Calculated properties

According to MACE-MPA-0 (machine-learned potential), Ge1 Ru1 (P6₃/mmc, no. 194) (initial structure: wurtzite) has an energy relative to the P213 structure of 488.8 meV/atom.
According to PET-MAD-S 1.6 (machine-learned potential), Mo1 Nb1 W2 (Pm, no. 6) (under uniaxial strain of +0.75% in the [100] direction) has a volume of 16.4 Å³/atom.
At the DFT (PBE) level, Au1 Cu1 Sn2 (Imm2, no. 44) (+3% isotropic strain within the (100) plane) shows a volume of 22.2 Å³/atom.
At the MACE-MPA-0 (machine-learned potential) level, Li4CoCuIn2 (R3m) (+0.75% biaxial strain in the (11-20) plane) shows an energy relative to the unstrained cell of 0.569 meV/atom and a mean in-plane stress, positive in tension of 0.768 GPa.
According to AM05, Mg2CdZnO4 (Pm) (+1.6% biaxial strain in the (001) plane, other dimensions held) has a hole mass (harmonic mean over directions) of 0.819 m_e, an energy relative to the unstrained cell of 5.106 meV/atom and a mean in-plane stress, positive in tension of 3.807 GPa.
According to DFT (PBEsol), Co1 Mo1 Ni1 (I4mm, no. 107) has a density of states at the Fermi level of 1.143 states/eV per atom, a mean Fermi velocity of 3.083 10⁵ m/s, a spin polarisation near the Fermi level of -27.64 % and a largest spin moment on one atom of 0.930 μB.
According to DFT (PBEsol), Ge1 O6 Pb2 Zr1 (Amm2, no. 38) (-2.4% isotropic strain within the (100) plane) has a calculated smallest direct gap of 2.054 eV.
At the MACE-MPA-0 (machine-learned potential) level, InVO4 (I41/a) shows a volume of 11.5 Å³/atom. In experiments on InVO4 (Cmcm), the volume is 13.53 Å³/atom (diffraction).
According to DFT (PBE), zinc-blende ZnS (F4̄3m, no. 216) (remark: without LO-TO splitting) has a highest zone-center phonon of 260 cm-1. Experimentally, it has a highest zone-centre phonon of 277 cm⁻¹ (Raman scattering at room temperature).
According to DFT (PBE), Al4 B1 N6 Sc1 (Cm, no. 8) (at a pressure of 3 GPa) has a lattice constant a of 11.22 Å, a lattice constant b of 3.129 Å, a lattice constant c of 7.240 Å, a density of 3.317 g/cm³, a mean distance to the nearest neighbour of 1.795 Å and a mean distance from the Sc site to its 4 nearest neighbours of 2.041 Å.
According to hybrid DFT (HSE06), hexagonal BN (under uniaxial strain of +2% in the [0001] direction) has a calculated smallest direct gap of 4.946 eV. When BN (hexagonal (layered), P63/mmc) is measured, the smallest direct gap is 6.42 eV (film, 300 K, photocurrent excitation spectroscopy).
At the WC level, Mg1 O2 Zn1 (R3̄m, no. 166) shows a volume of 9.6 Å³/atom.
At the DFT (PBEsol) level, ZrVMoSi6 (P2) (-0.8% biaxial strain in the (001) plane) shows a volume of 13.8 Å³/atom.
According to GFN1-xTB (tight binding), nevskite (BiSe) (-1.6% isotropic strain within the (0001) plane) has a volume of 26.4 Å³/atom. Experiment gives unstrained BiSe (Fm-3m) a volume of 26.87 Å³/atom (diffraction).
At the optB88-vdW level, Br1 I5 Pb3 (P3m1, no. 156) shows an electron effective mass of 0.49 m_e.
According to DFT (LDA), an atomically thin sheet of Br1 Cd2 I1 P2 Sn2 (fixed Sn₂Ge₂P₂IBr cell) has a calculated band gap of 0.00 eV.
According to HSEsol, Hf2 O8 Ti1 Zr1 (Cmmm, no. 65) ((010) biaxial strain, ε∥ = +2.4%, ε⊥ = 0) has a calculated smallest direct gap of 4.055 eV.
According to DFT (LDA), La2 Mn1 O6 Ru1 (Fm3̄m, no. 225) has a density of states within about 0.2 eV of the Fermi level of 0.292 states/eV per atom, a spin polarisation near the Fermi level of -17.82 %, a shear modulus (Hill average) of 47.80 GPa, a Young's modulus (Hill average) of 133.5 GPa, an elastic constant C11 of 387.5 GPa and an elastic constant C12 of 128.4 GPa.
According to rev-vdW-DF2, Cr1 P1 S4 (C2/m, no. 12) (ferromagnetic configuration) has a volume of 19.9 Å³/atom. Experimentally, Cr1 P1 S4 (C2) has a volume of 20.16 Å³/atom (diffraction).
According to DFT (PBE), Nb1 O4 V1 (I4̄m2, no. 119) has a density of states within about 0.2 eV of the Fermi level of 0.541 states/eV per atom, a spin polarisation near the Fermi level of 89.53 % and a largest spin moment on one atom of 1.380 μB.
At the DFT (PBE) level, a sheet of InGaSSe (-1% uniaxial strain along a shortest lattice vector) shows a mean distance to the nearest neighbour of 2.524 Å, a height between the outermost atoms of 5.060 Å, a shortest distance from Ga to its first shell of neighbours of 2.429 Å, a longest distance from Ga to its first shell of neighbours of 2.643 Å and a transverse strain in the plane of 0.260 %.
According to PBE+D3(BJ), Al2 As1 Ga1 P2 (P3m1, no. 156) has a formation energy of -0.50 eV/atom.
According to DFT (PBE), Al2 As1 Bi1 (P3m1, no. 156) (fixed Al₂AsSb cell) has a mean distance to the nearest neighbour of 2.531 Å and a mean distance from the Bi site to its 4 nearest neighbours of 2.677 Å.
At the PBE+D3(BJ) level, 3C-SiC (F-43m) shows a volume of 10.3 Å³/atom. As measured, it has a volume of 10.35 Å³/atom (diffraction).